Computed values

Within PBEsol, ZnMgPI [P3m1] ((0001) in-plane biaxial strain of +1.6%) (remark: without LO-TO splitting) is found to have a top optical phonon of 366 cm-1.
Ba2OCl2 [Ibam] was studied in LDA (remark: without LO-TO splitting), where its top optical phonon equals 435 cm-1.
SrCaTi2O6 [I-42m] was studied in MACE-MPA-0 (machine-learned potential) (remark: without LO-TO splitting), where its top optical phonon equals 801 cm-1.
Within PBEsol, zinc-blende CdTe [F-43m] (remark: without LO-TO splitting) is found to have a top optical phonon of 142 cm-1. Experiment gives it a highest zone-centre phonon of 141 cm⁻¹ (Raman scattering).
HgCdSTe [R3m] was studied in PET-OMat-S (machine-learned potential) (remark: without LO-TO splitting), where its top optical phonon equals 255 cm-1.
Within MACE-MPA-0 (machine-learned potential), Al4Rh [I4/m] (remark: without LO-TO splitting) is found to have a top optical phonon of 332 cm-1.
Ta2LiNaO6 [R3] was studied in SevenNet-l3i5 (machine-learned potential) (remark: without LO-TO splitting), where its top optical phonon equals 904 cm-1.
Within MACE-MPA-0 (machine-learned potential), W4Mo3 [I4mm] (remark: without LO-TO splitting) is found to have a top optical phonon of 207 cm-1.
hexagonal-diamond germanium [P6_3/mmc] ((0001) in-plane biaxial strain of +3.6%) was studied in GFN1-xTB (tight binding) (remark: without LO-TO splitting), where its top optical phonon equals 220 cm-1. Measurements on unstrained Ge (4-layer polytype, P63/mmc) find a highest zone-centre phonon of 299 cm⁻¹ (powder, Raman).
Within PET-MAD-S 1.6 (machine-learned potential), MoTa [Cmmm] ([100], [010] shear strain component = +2.4%) (remark: without LO-TO splitting) is found to have a top optical phonon of 186 cm-1.
ZnSrSeTe [R3m] was studied in PET-OMat-S (machine-learned potential) (remark: without LO-TO splitting), where its top optical phonon equals 153 cm-1.
VLi7O6 [R3] was studied in PBEsol (remark: without LO-TO splitting), where its top optical phonon equals 700 cm-1.
cubic perovskite KZnF3 [Pm-3m] (-1.6% uniaxial strain along [001]) was studied in r2SCAN (remark: without LO-TO splitting), where its top optical phonon equals 469 cm-1. In the lab, unstrained KZnF3 (Pm-3m) shows a highest zone-centre phonon of 408.1 cm⁻¹ (single crystal, infrared reflectivity at room temperature).
strontium hydride chloride [P4/nmm] was studied in PBE (remark: without LO-TO splitting), where its top optical phonon equals 928 cm-1.
ZnPtY2 [P4/mmm] ((001) biaxial strain, ε_∥ = +1%, ε_⊥ = 0) was studied in PBEsol (remark: without LO-TO splitting), where its top optical phonon equals 186 cm-1.
LiNaS2 [P6_3/mmc] was studied in PBEsol (remark: without LO-TO splitting), where its top optical phonon equals 479 cm-1.
Within PET-OMat-S (machine-learned potential), Sn2Cu3Mn3 [P4mm] (remark: without LO-TO splitting) is found to have a top optical phonon of 249 cm-1.
Cd4SSe2Te [P3m1] ((0001) in-plane biaxial strain of -1%) was studied in PBEsol (remark: without LO-TO splitting), where its top optical phonon equals 272 cm-1.
Within PBEsol, zirconium nitride [P6_3/mmc] ((11-20) in-plane biaxial strain of -0.5%) (remark: without LO-TO splitting) is found to have a top optical phonon of 651 cm-1.
wurtzite boron nitride (under 2 GPa) was studied in LDA (remark: without LO-TO splitting), where its top optical phonon equals 1137 cm-1. Experimentally, BN (hexagonal, AA' stacking, P63/mmc) at ambient pressure has a highest zone-centre phonon of 1367 cm⁻¹ (infrared spectroscopy).
Within PBE+U, HfNF [F-43m] (remark: without LO-TO splitting) is found to have a top optical phonon of 531 cm-1.
In3Ga3As4Sb2 [Cm] was studied in PET-MAD-S 1.6+D3(BJ) (machine-learned potential) (remark: without LO-TO splitting), where its top optical phonon equals 247 cm-1.
AlRhLi2 [F-43m] was studied in PET-MAD-S 1.6 (machine-learned potential) (remark: without LO-TO splitting), where its top optical phonon equals 454 cm-1.
Within CHGNet 0.3.0 (machine-learned potential), Ca2VNbO6 [P4/mmm] (remark: without LO-TO splitting) is found to have a top optical phonon of 589 cm-1.
Within GFN1-xTB (tight binding), zinc-blende indium nitride ((111) in-plane biaxial strain of +1%) (remark: without LO-TO splitting) is found to have a top optical phonon of 421 cm-1. In the lab, InN (F-43m) shows a highest zone-centre phonon of 457 cm⁻¹ (film, Raman scattering).
Within PET-OMat-S (machine-learned potential), MoZrN2 [P4/mmm] (remark: without LO-TO splitting) is found to have a top optical phonon of 477 cm-1.
Within PBE, Ti2LuCsO6 [Amm2] (remark: without LO-TO splitting) is found to have a top optical phonon of 699 cm-1.
B2 FeCo [Pm-3m] (-3% strain applied along the [110] axis) was studied in MEAM (force field) (remark: without LO-TO splitting), where its top optical phonon equals 296 cm-1.
Within SevenNet-l3i5 (machine-learned potential), HfZrTiN3 [P3m1] (remark: without LO-TO splitting) is found to have a top optical phonon of 551 cm-1.
Within PET-MAD-S 1.6 (machine-learned potential), Hg2NF [R3m] (remark: without LO-TO splitting) is found to have a top optical phonon of 440 cm-1.
Ge3Si [P-6m2] (+2% strain along [0001], no Poisson relaxation) was studied in GFN1-xTB (tight binding) (remark: without LO-TO splitting), where its top optical phonon equals 340 cm-1.
Sn2GeSeTe2 [P3m1] was studied in PBEsol (remark: without LO-TO splitting), where its top optical phonon equals 157 cm-1.